First-principles data

Within vdW-DF3-opt1, Sr2MgSn3 (Cm) is found to have a formation energy per atom of -0.57 eV/atom.
In the lab, GeO2 (amorphous) shows a formation enthalpy of -128.4 kcal/mol, or -1.856 eV/atom (298 K). Within hybrid DFT (HSE06), GeO2 (Pbca) (remark: doubtful: it includes the strain energy of another functional's geometry) is found to have a formation energy per atom of -1.69 eV/atom.
Within BEEF-vdW, Pd3AgSn2Sb6 (R-3) is found to have a formation energy per atom of -0.15 eV/atom.
Within WC, HgCuO (P21/m) (remark: doubtful: it includes the strain energy of another functional's geometry) is found to have a formation energy per atom of -0.25 eV/atom.
WTi2S6 (P-6m2) was studied in r2SCAN+D3(BJ), where its formation energy per atom equals -1.24 eV/atom.
Within rVV10, Ti4AlSiC2 (P-6m2) is found to have a formation energy per atom of -0.72 eV/atom.
Zr6PtSn (Pm-3) was studied in AM05, where its formation energy per atom equals -0.51 eV/atom.
Within MACE-MPA-0 (machine-learned potential), Ti3VCN (Amm2) is found to have a formation energy per atom of -0.97 eV/atom.
ZrWTi2Si4 (Pmmm) was studied in PET-OMat-S (machine-learned potential), where its formation energy per atom equals -0.34 eV/atom.
Within DFT (r2SCAN), Rb2ZnH4 (I4/mmm) is found to have a formation energy per atom of -0.17 eV/atom.
Ta2MoPd9 (P4/mmm) was studied in DFT (PBEsol), where its formation energy per atom equals -0.24 eV/atom.
Within r2SCAN-L, HfFeNiSi2 (I-4m2) is found to have a formation energy per atom of -0.59 eV/atom.
Cu3PS4 (P-43m) was studied in DFT (r2SCAN), where its formation energy per atom equals -0.35 eV/atom.
Ti3PO2 (P-3m1) was studied in hybrid DFT (HSE06), where its formation energy per atom equals -1.80 eV/atom.
Within hybrid DFT (HSE06), SrLa2HfO6 (R-3) (remark: doubtful: it includes the strain energy of another functional's geometry) is found to have a formation energy per atom of -3.49 eV/atom.
C9H14I6N2O4 (P21) was studied in r2SCAN+D3(BJ) (remark: doubtful: it includes the strain energy of another functional's geometry), where its formation energy per atom equals -0.33 eV/atom.
Within DFT (PBEsol), BaCaCo2O8 (C2) is found to have a formation energy per atom of -1.53 eV/atom.
Ga4SnSb2Te (Fmm2) (ordered, space group Fmm2) was studied in r2SCAN+SOC (remark: doubtful: it includes the strain energy of another functional's geometry), where its formation energy per atom equals -0.19 eV/atom.
Within DFT-LDA, Ca6SO2Cl6 (P-31m) (remark: doubtful: it includes the strain energy of another functional's geometry) is found to have a formation energy per atom of -2.65 eV/atom.
SnGa4Te7 (Pc) was studied in DFT (PBEsol), where its formation energy per atom equals -0.26 eV/atom.
La2Mo2C3 (C2/m) was studied in DFT (r2SCAN), where its formation energy per atom equals -0.31 eV/atom.
KLaSiSe2S2 (P21) was studied in SCAN+rVV10 (remark: doubtful: it includes the strain energy of another functional's geometry), where its formation energy per atom equals -1.60 eV/atom.
Within DFT (r2SCAN), VMn2 (I4/mmm) is found to have a formation energy per atom of 0.15 eV/atom.
As measured, VB2 (P6/mmm) has a formation enthalpy of -0.7037 eV/atom (298 K, phase equilibria). Within RPA@PBEsol, hexagonal VB2 (remark: doubtful: it includes the strain energy of another functional's geometry) is found to have a formation energy per atom of -0.72 eV/atom.
Within hybrid DFT (HSE06), SbB3N4 (Amm2) (remark: doubtful: it includes the strain energy of another functional's geometry) is found to have a formation energy per atom of -0.30 eV/atom.
Within WC, Au2HgSiSe4 (I-42m) is found to have a formation energy per atom of -0.02 eV/atom.
TiMoN2 (P63/mmc) was studied in vdW-DF-cx (remark: doubtful: it includes the strain energy of another functional's geometry), where its formation energy per atom equals -1.42 eV/atom.
Within DFT (PBEsol), PtTiGeSi (P4mm) is found to have a formation energy per atom of -0.52 eV/atom.
Within DFT (r2SCAN), Ta2InSe2S2 (Cm) is found to have a formation energy per atom of -0.97 eV/atom.
Ti5WCo4 (P4/mmm) was studied in r2SCAN+rVV10, where its formation energy per atom equals -0.22 eV/atom.
Within PET-MAD-S 1.6 (machine-learned potential), Hf3TiC3N (Amm2) is found to have a formation energy per atom of -1.36 eV/atom.
PdAgCuO4 (Imma) was studied in BEEF-vdW, where its formation energy per atom equals -0.37 eV/atom.